Compound & Space group & System & Functional & Remark & Result & lab value \\
\hline
Hf3Te2 & I4/mmm, no. 139 & +4.5% uniaxial strain along [100] & r2SCAN+D3(BJ) & - & lattice parameter c 18.06 Å; ρ_calc 10.48 g/cm^3; avg. NN distance rNN 2.950 Å; minimum first-shell distance around Hf 2.939 Å; longest center-to-vertex distance in the Hf coordination polyhedron 3.848 Å; average Poisson strain -1.440 % & unstrained Hf3Te2 (I4/mmm): a = 3.684, c = 17.901 Å (cell quoted from ICSD entry 75936) \\
Cu2CaSi2 & Fmmm, no. 69 & - & DFT-PBEsol & - & lattice parameter c 9.799 Å; ρ_calc 4.695 g/cm^3; avg. NN distance rNN 2.509 Å; mean nearest-neighbour (NN) distance of calcium for a coordination number of 16 3.121 Å & - \\
K2Ba2BiSb & P-4m2 & -0.75% biaxial strain in the (100) plane & DFT-r2SCAN & - & lattice parameter c 16.50 Å; ρ_calc 3.992 g/cm^3; avg. NN distance rNN 3.576 Å; minimum first-shell distance around Sb 3.561 Å; longest center-to-vertex distance in the Sb coordination polyhedron 3.589 Å; perpendicular strain ε⊥ along the (100) normal 0.630 % & - \\
B2PAs & P-4m2, no. 115 & -0.75% biaxial strain in the (100) plane & DFT-HSE06 & - & lattice parameter c 4.615 Å; ρ_calc 4.277 g/cm^3; avg. NN distance rNN 1.985 Å; minimum first-shell distance around As 2.033 Å; longest center-to-vertex distance in the As coordination polyhedron 2.041 Å; perpendicular strain ε⊥ along the (100) normal 0.202 % & - \\
HgNaRbF6 & P312, no. 149 & - & DFT-r2SCAN & doubtful: two programs disagree under PBEsol & lattice parameter c 5.913 Å & - \\
Ga3N2As & P3m1 & -1% biaxial strain in the (10-10) plane & DFT-r2SCAN & - & lattice parameter c 16.99 Å; ρ_calc 5.968 g/cm^3; avg. NN distance rNN 2.038 Å; minimum first-shell distance around As 2.286 Å; longest center-to-vertex distance in the As coordination polyhedron 2.441 Å; perpendicular strain ε⊥ along the (10-10) normal 0.708 % & - \\
α-Ga2O3 & R-3c & -2.4% biaxial strain in the (10-10) plane & DFT-r2SCAN & - & lattice parameter c 13.12 Å; ρ_calc 6.640 g/cm^3; avg. NN distance rNN 1.896 Å; minimum first-shell distance around O 1.888 Å; longest center-to-vertex distance in the O coordination polyhedron 2.098 Å; perpendicular strain ε⊥ along the (10-10) normal 2.089 % & unstrained Ga2O3 (corundum, R-3c): density = 6.44 g/cm³ (calculated from unit cell); unstrained Ga2O3 (α, R-3c): a = 4.98, c = 13.43 Å \\
Mg2Y3Sc & P4/mmm & +1.5% uniaxial strain along [100] & DFT-r2SCAN & - & lattice parameter c 12.08 Å; ρ_calc 3.515 g/cm^3; avg. NN distance rNN 3.323 Å; minimum first-shell distance around Y 3.314 Å; longest center-to-vertex distance in the Y coordination polyhedron 4.125 Å; average Poisson strain -0.570 % & - \\
ZnPt2Sc & I4/mmm, no. 139 & -2.25% uniaxial strain along [100] & DFT-r2SCAN & - & lattice parameter c 7.479 Å; ρ_calc 13.36 g/cm^3; avg. NN distance rNN 2.736 Å; minimum first-shell distance around Zn 2.730 Å; longest center-to-vertex distance in the Zn coordination polyhedron 2.885 Å; average Poisson strain 0.897 % & - \\
HgGeTe & P3m1 & - & r2SCAN+rVV10 & doubtful: two programs disagree under rVV10 & lattice parameter c 5.413 Å & - \\
Sc2S & P4/nmm, no. 129 & +0.75% biaxial strain in the (100) plane & DFT-r2SCAN & - & lattice parameter c 9.244 Å; ρ_calc 3.262 g/cm^3; avg. NN distance rNN 2.553 Å; minimum first-shell distance around Sc 2.543 Å; longest center-to-vertex distance in the Sc coordination polyhedron 2.597 Å; perpendicular strain ε⊥ along the (100) normal -0.572 % & - \\
BiInS3 & P21/m & +1.6% biaxial strain in the (010) plane & DFT-r2SCAN & doubtful: two programs disagree under PBEsol & lattice parameter c 10.19 Å & - \\
WC-type ZrS & - & +2% biaxial strain in the (10-10) plane & DFT-r2SCAN & - & lattice parameter c 3.531 Å; ρ_calc 5.581 g/cm^3; avg. NN distance rNN 2.653 Å; minimum first-shell distance around S 2.653 Å; longest center-to-vertex distance in the S coordination polyhedron 2.675 Å; perpendicular strain ε⊥ along the (10-10) normal -1.517 % & unstrained ZrS (P-6m2): a = 3.446, c = 3.445 Å (powder) \\
Hg3Cd3Se5Te & P3m1, no. 156 & -0.5% biaxial strain in the (10-10) plane & DFT-r2SCAN & - & lattice parameter c 21.45 Å; ρ_calc 6.730 g/cm^3; avg. NN distance rNN 2.674 Å; minimum first-shell distance around Se 2.645 Å; longest center-to-vertex distance in the Se coordination polyhedron 2.685 Å; perpendicular strain ε⊥ along the (10-10) normal 0.610 % & - \\
MgGeP2 & P-4m2 & -1.5% uniaxial strain along [100] & DFT-r2SCAN & - & lattice parameter c 5.955 Å; ρ_calc 3.041 g/cm^3; avg. NN distance rNN 2.384 Å; minimum first-shell distance around Mg 2.492 Å; longest center-to-vertex distance in the Mg coordination polyhedron 2.497 Å; average Poisson strain 0.294 % & unstrained MgGeP2 (sphalerite, F-43m): density = 2.92 g/cm³ (298 K, X-ray) \\
delafossite AlCuO2 & R-3m, no. 166 & -3% biaxial strain in the (11-20) plane & DFT-r2SCAN & - & lattice parameter c 16.46 Å; ρ_calc 5.360 g/cm^3; avg. NN distance rNN 1.822 Å; minimum first-shell distance around Cu 1.813 Å; longest center-to-vertex distance in the Cu coordination polyhedron 1.813 Å; perpendicular strain ε⊥ along the (11-20) normal 1.875 % & unstrained AlCuO2 (delafossite, R-3m): a = 2.858, c = 16.958 Å, density = 5.06 g/cm³ \\
ordered CoPSe0.25S0.75 & R3, no. 146 & -1.2% biaxial strain in the (10-10) plane & DFT-r2SCAN & - & lattice parameter c 9.299 Å; ρ_calc 5.583 g/cm^3; avg. NN distance rNN 2.190 Å; minimum first-shell distance around Co 2.201 Å; longest center-to-vertex distance in the Co coordination polyhedron 2.330 Å; perpendicular strain ε⊥ along the (10-10) normal 0.540 % & - \\
Pb2O3 & R-3, no. 148 & - & DFT-PBEsol & doubtful & lattice parameter c 17.43 Å & - \\
ordered In0.5Ga0.25Al0.25Se & C2, no. 5 & +4.5% biaxial strain in the (001) plane & DFT-r2SCAN & doubtful: two programs disagree under PBEsol & lattice parameter c 7.099 Å; ρ_calc 4.690 g/cm^3; avg. NN distance rNN 2.587 Å; minimum first-shell distance around Ga 2.422 Å; longest center-to-vertex distance in the Ga coordination polyhedron 2.425 Å; perpendicular strain ε⊥ along the (001) normal -7.272 % & - \\
η-Mn3N2 & - & -1.5% biaxial strain in the (001) plane & DFT-r2SCAN & doubtful: two programs disagree under PBEsol & lattice parameter c 12.12 Å; perpendicular strain ε⊥ along the (001) normal 0.539 % & unstrained Mn3N2 (I4/mmm): a = 2.977, c = 12.265 Å (powder, XRD Rietveld refinement) \\
PdCaP2O6 & R3, no. 146 & - & DFT-PBEsol & doubtful & lattice parameter c 16.08 Å & - \\
CoFe2Ge & P4/mmm, no. 123 & +1% biaxial strain in the (100) plane & DFT-r2SCAN & - & lattice parameter c 3.795 Å; ρ_calc 8.198 g/cm^3; avg. NN distance rNN 2.548 Å; minimum first-shell distance around Fe 2.548 Å; longest center-to-vertex distance in the Fe coordination polyhedron 2.631 Å; perpendicular strain ε⊥ along the (100) normal -1.355 % & - \\
CdCl2 & R-3m, no. 166 & - & r2SCAN+D3(BJ) & doubtful & lattice parameter c 35.02 Å & - \\
SnAu2Sb & R-3m, no. 166 & +0.75% biaxial strain in the (11-20) plane & DFT-r2SCAN & - & lattice parameter c 19.35 Å; ρ_calc 11.35 g/cm^3; avg. NN distance rNN 2.843 Å; minimum first-shell distance around Sb 2.846 Å; longest center-to-vertex distance in the Sb coordination polyhedron 2.867 Å; perpendicular strain ε⊥ along the (11-20) normal -0.980 % & - \\